At the DFT-HSE06 level, ZrNbO4F [P222_1, #17] shows a calculated bandgap energy of 4.8 eV.
At the DFT-HSE06 level, LiBiOSe [P4/nmm] (-1.5% biaxial strain in the (001) plane) shows a calculated bandgap energy of 2.1 eV.
Experimentally, Bi2Te1.5S1.5 (alloy, R-3m) has a band gap of 0.2 eV (ARPES at 10-80 K). According to optB88-vdW, Bi4Te3S3 [Pmn2_1, #31] has a calculated bandgap energy of 0.8 eV.
At the DFT-HSE06 level, Ru2Pt3 [R-3m, #166] shows a calculated bandgap energy of 0.0 eV.
According to DFT (LDA), Mg2CdO3 [Immm, #71] has a calculated bandgap energy of 1.7 eV.
According to DFT-r2SCAN, CaCu2Se2 [P-3m1] has a calculated bandgap energy of 1.2 eV.
At the DFT-PBEsol level, CoPt2Sn [P4/mmm, #123] (fixed RhPt2Sn cell) shows a calculated bandgap energy of 0.0 eV.
According to DD-r²SCANH, BeCd3S2Se2 [R3m] (on the lattice of BeZn3S2Se2) has a calculated bandgap energy of 3.0 eV.
According to DFT-r2SCAN, SrAuGa3 [I4mm] (on the lattice of SrNiGa3) has a calculated bandgap energy of 0.0 eV.
According to r²SCAN+D3(BJ)-ATM, TiMoCu2 [Imm2, #44] has a calculated bandgap energy of 0.0 eV.
At the DFT-HSE06 level, Ag2AlAsS4 [P1, #1] (+2.4% isotropic strain within the (001) plane) shows a calculated bandgap energy of 1.9 eV.
At the r²SCAN+rVV10 level, SnGe3Se3Te [Pm, #6] (-1.6% isotropic strain within the (001) plane) shows a calculated bandgap energy of 0.4 eV.
According to DFT (LDA), GePb2C2Sn [I-4m2, #119] has a calculated bandgap energy of 0.0 eV.
At the DFT-HSE06 level, HfZr2S3Se3 [P3m1, #156] (fixed TiZr2S3Se3 cell) shows a calculated bandgap energy of 1.1 eV.
According to HSE06+D3, ScI3 [R-3, #148] (-3% isotropic strain within the (0001) plane) has a calculated bandgap energy of 2.9 eV.
According to M11, YCuSe2 [P3m1, #156] has a calculated bandgap energy of 6.7 eV.